First-principles data

ordered InAs0.75P0.25 (P-43m) | GFN1-xTB (tight binding) | volume 27.7 Å³ per atom
Li2F (P-3m1) | PBEsol | volume 11.8 Å³ per atom
zinc-blende BP, -2.4% (110) biaxial strain | MACE-MPA-0 (machine-learned potential) | volume 11.2 Å³ per atom [observed: unstrained BP (F-43m): volume = 11.68 Å³/atom (diffraction)]
CdInAlO4 (R3m), uniaxial strain ε = +1% along [0001] | PET-OMAD-S (machine-learned potential) | volume 12.3 Å³ per atom
Co2SiO4 (Fd-3m), uniaxial strain ε = +1% along [001] | MACE-MPA-0 (machine-learned potential) | volume 10.0 Å³ per atom [observed: unstrained Co2SiO4 (Pnma): volume = 10.62 Å³/atom (diffraction)]
perovskite CsCdF3 | r2SCAN | volume 17.9 Å³ per atom
iridarsenite (IrAs2) | PBEsol | volume 17.5 Å³ per atom [observed: volume = 17.34 Å³/atom (diffraction)]
HfZr2SiO8 (P-42m), at 7.5 GPa | PET-OMat-S (machine-learned potential) | volume 10.4 Å³ per atom
Ba2ZrSnO6 (P4/mmm), -2.4% (001) biaxial strain | LDA | volume 13.6 Å³ per atom
In4P2AsSb (Pm), +1.5% uniaxial strain along [001] | r2SCAN | volume 28.9 Å³ per atom
KSrCO3F (P-6m2), uniaxial strain ε = +4.5% along [0001] | r2SCAN | volume 16.6 Å³ per atom [observed: unstrained KSrCO3F (P-6m2): volume = 16.07 Å³/atom (293 K, diffraction)]
ScTaCdAs (Pmmn) | PBEsol | volume 20.0 Å³ per atom
NaCl-type ScBi | r2SCAN | volume 27.2 Å³ per atom
GaB5N4P2 (Amm2) | PBE+D3(BJ) | volume 12.0 Å³ per atom
Pb2P2S7 (C2), uniaxial strain ε = -0.5% along [001] | PET-OMat-S (machine-learned potential) (remark: doubtful: it relaxed to a cell whose proportions differ from the given one's by over 8%) | volume 27.6 Å³ per atom
Y2AuAlTe5 (P3m1), +2.4% (10-10) biaxial strain | rev-vdW-DF2 | volume 30.7 Å³ per atom